At the PBE level, TaCr2 [P63/mmc] shows a density of states within about 0.4 eV of the Fermi energy of 0.974 states/eV per atom.

According to PBEsol, Mo-site W in 2H-molybdenum(IV) selenide (1/8 substitution) has a computed largest energy gap near the Fermi level of 0.826 eV and a computed HOMO-LUMO energy gap ΔE_HL of 0.826 eV. In the lab, undoped MoSe2 (2H, P63/mmc) shows a band gap of 1.14 eV (single crystal, 300 K, photoluminescence).

According to HSE06, the neutral N vacancy in CoC2N2S2 [No. 12] (28 atoms per supercell) (remark: doubtful) has a computed largest energy gap near the Fermi level of 1.321 eV, a computed HOMO-LUMO energy gap ΔE_HL of 1.321 eV, a M_tot per cell of 5 Bohr magnetons and a largest atomic spin magnetic moment of 1.782 Bohr magnetons. In the lab, undoped CoC2N2S2 (C2/m) shows a band gap of 3.2 eV (powder, diffuse reflectance).

According to r2SCAN, rubidium auride [No. 221] has an a-axis lattice constant of 4.101 Å, a D_calc of 6.802 g/cm^3, an average nearest-neighbour interatomic distance of 3.551 Å and a mean Rb–neighbor distance (8 nearest neighbors) of 3.551 Å. As measured, it has a = 4.098 Å (293 K, diffraction) and a density of 6.78 g/cm³ (CsCl type).

At the r2SCAN level, magnesium zinc oxide (Mg2ZnO3) [No. 164] shows a computed largest energy gap near the Fermi level of 3.782 eV and a computed HOMO-LUMO energy gap ΔE_HL of 3.782 eV.

According to rev-vdW-DF2, PbCdSSe [No. 160] has an a-axis lattice constant of 4.020 Å and a cell parameter along the c axis of 21.23 Å.

At the PW91 level, a 2D slab of Mg3BrCl5 shows a computed energy band gap of 5.6 eV.

According to LDA, a 2D slab of ZrSSe [No. 160] (2-layer-thick film) has a computed minimum direct energy gap of 0.806 eV.

At the PBE level, the (11-20) HfZrCN surface [No. 160] (slab thickness = 4.9 Å) shows a density of states within about 0.2 eV of the Fermi energy of 0.411 states/eV per atom.

According to PBEsol, the (11-20) surface plane of gallium aluminum antimonide (GaAlSb2) [No. 160] (slab thickness = 4.3 Å) has an ionization potential (IP) of 5.0 eV.

At the MACE-MPA-0 (machine-learned potential) level, Sn-site Bi in SnSi5C6 [No. 8] (1/4 substitution) shows a substitution energy E_sub of 2.2 eV.

According to PBEsol, the (11-20) surface plane of cadmium manganese telluride (CdMnTe2) [No. 164] (slab thickness = 6.2 Å) has a surface energy of 0.4 J m-2.

At the LDA level, the (010) surface of orthorhombic Cu2GeSe3 [Imm2] (11.9 Å film) shows a work function φ of 5.1 eV.

At the SCAN level, the Co-Pt-Cu-Al compound Co3Pt2Cu3Al8 [No. 25] shows a density of states within about 0.4 eV of the Fermi energy of 0.295 states/eV per atom, a spin polarization P close to the Fermi level of -1.43 % and a largest atomic spin magnetic moment of 0.951 Bohr magnetons.

At the PBEsol level, hexagonal Laves phase ScOs2 shows an E_f of -0.4 eV atom⁻¹.

According to PBE+D3(BJ), a neutral Te vacancy (next to 3 Ga) in InGaSeTe [P3m1] (32-atom cell, from the pure elements) has an energy of formation of 2.6 eV.